compound & space group & case & theory & remark & result & lab value \\
\hline
L12 Pd3Fe & Pm-3m & - & PBEsol & - & C12 168.1 GPa; C44 109.5 GPa; maximum site-projected spin moment 3.256 μB; Poisson's ratio (Voigt–Reuss–Hill average) 0.326; aggregate compressional wave velocity VP 5.237 km s⁻¹; speed of sound (shear waves, polycrystal) 2.660 km s⁻¹ & C44 90 GPa (L12 ordered (Cu3Au type), 80 K), ordered moment 3 μB (for Fe, neutron diffraction) \\
PbHgSSe & R3m & - & LAK & - & average volume per atom 34 Å³ per atom & - \\
HfGe2Si3N8 & Pm & - & PBEsol & - & density ρ 5.153 g cm⁻³; avg. NN distance rNN 1.779 Å; unit-cell parameter a 7.826 Å; unit cell dimension b 3.045 Å; c-axis length 7.835 Å; β (conventional cell) 116.2 deg & - \\
SnSi2O6 & C2 & +1% uniaxial strain along [100] & MACE-MPA-0+D3(BJ) (machine-learned potential) & - & strain energy 0.207 meV per atom; σ (uniaxial, tension positive) 0.480 GPa & - \\
Sc2InGa2N5 & R-3m & +0.75% biaxial strain in the (0001) plane & PBE & - & strain energy 1.674 meV per atom; average in-plane stress (tensile positive) 3.295 GPa & - \\
ScNiO3 & P4mm & at 1.5 GPa & SevenNet-l3i5 (machine-learned potential) & doubtful: it relaxed to a cell whose proportions differ from the given one's by over 8% & average volume per atom 11 Å³ per atom & - \\
Ho2V2O7 & Fd-3m & - & PBE+U & - & unit-cell parameter a 10.08 Å & - \\
CoPdCu & P-3m1 & +0.75% biaxial strain in the (0001) plane & PBEsol & doubtful & strain along the (0001) plane normal -0.560 % & - \\
B2 RuAl & Pm-3m & - & r2SCAN & - & density of states N(E) averaged over approximately EF ± 0.2 eV 0.757 states/eV per atom; average Fermi velocity 5.731 10⁵ m/s & - \\
CaTiMoO6 & P312 & -2% uniaxial strain along [0001] & PET-MAD-S 1.6 (machine-learned potential) & - & strain energy 1.400 meV per atom; σ (uniaxial, tension positive) -1.815 GPa & - \\
WMoS3Se & P3m1 & - & optB88-vdW & - & ΔHf -1.0 eV atom⁻¹ & - \\
ordered SnS0.5Se0.5 & P21/m & - & PBEsol & - & energy relative to the ordered Pmn21 structure -0.021 meV per atom & - \\
Co2PtNiSi4 & Pm & -1.5% biaxial strain in the (001) plane & PBEsol & - & density of states N(E) averaged over approximately EF ± 0.2 eV 0.263 states/eV per atom; strain energy 6.541 meV per atom; average in-plane stress (tensile positive) -5.648 GPa & - \\
Y2ScInN4 & P2/m & - & PBEsol & doubtful & static dielectric constant ε0 60 & - \\
Ga5AlP6 & Pm & -1.5% biaxial strain in the (001) plane & PBEsol & - & average volume per atom 20 Å³ per atom & - \\
ordered Sn0.5Ge0.5F4 & C2/m & -1% uniaxial strain along [010] & MACE-MPA-0+D3(BJ) (machine-learned potential) & - & strain energy 1.040 meV per atom; σ (uniaxial, tension positive) -2.442 GPa & - \\
Pt6InBi & P4/mmm & +1.5% uniaxial strain along [001] & SevenNet-0 (machine-learned potential) & - & average volume per atom 17 Å³ per atom & - \\
Zn2ZrTiO6 & C2/m & -2% biaxial strain in the (001) plane & PET-OMat-S (machine-learned potential) & - & average volume per atom 13 Å³ per atom & - \\
Co2Pt3Al5 & Cmmm & - & rev-vdW-DF2 & doubtful: it includes the strain energy of another functional's geometry & ΔHf -0.8 eV atom⁻¹ & - \\
α-cristobalite SiO2 & - & - & PBE & - & E − E(P63/mmc) -8.98 meV per atom & - \\
RbF & F-43m & - & r2SCAN & - & calculated direct band gap 5.648 eV & RbF (rock salt, Fm-3m): band gap 10.3 eV (mostly low-temperature values) \\
Nb5CN4 & R-3m & at 5 GPa & LDA & - & calculated E_gap 0.0 eV & - \\
Zn3CSe & Pmmm & - & rSCAN & - & density of states N(E) averaged over approximately EF ± 0.2 eV 0.121 states/eV per atom & - \\
TaVWN3 & Amm2 & +1.2% uniaxial strain along [001] & PET-OMat-S (machine-learned potential) & - & average volume per atom 10 Å³ per atom & - \\
ScInO3 & R3c & - & MACE-MPA-0 (machine-learned potential) & - & bulk modulus B0 162 GPa & - \\
KInH2S2 & Pm & - & PBE & doubtful: it includes the strain energy of another functional's geometry & ΔHf -0.4 eV atom⁻¹ & - \\
Ru2Co4NiPt & P2/m & +3% biaxial strain in the (010) plane & MACE-MPA-0 (machine-learned potential) & - & average volume per atom 13 Å³ per atom & - \\
CoNi4Si10 & R-3m & -0.75% uniaxial strain along [0001] & PBE & - & unit-cell parameter a 3.841 Å; c-axis length 46.56 Å; density ρ 4.812 g cm⁻³; avg. NN distance rNN 2.323 Å; shortest Ni–neighbor distance in the first coordination shell 2.325 Å; largest Ni–ligand distance in the first coordination shell 2.383 Å & - \\
Cd3SeTe2 & Cm & +1% uniaxial strain along [001] & PBEsol & - & largest Se–ligand distance in the first coordination shell 2.676 Å; avg. transverse strain εT -0.404 % & - \\
TiMo2Ni9 & R3m & -1% uniaxial strain along [0001] & PBE & - & density of states N(E) averaged over approximately EF ± 0.4 eV 0.900 states/eV per atom & - \\
HfMoN2 & P4/mmm & - & PBE & - & density ρ 11.47 g cm⁻³; avg. NN distance rNN 2.216 Å; unit-cell parameter a 3.134 Å; c-axis length 4.457 Å; mean distance between the molybdenum site and the 6 closest atoms 2.220 Å & - \\
GaAl2P3 & P3m1 & - & LDA & - & ΔHf -0.5 eV atom⁻¹ & - \\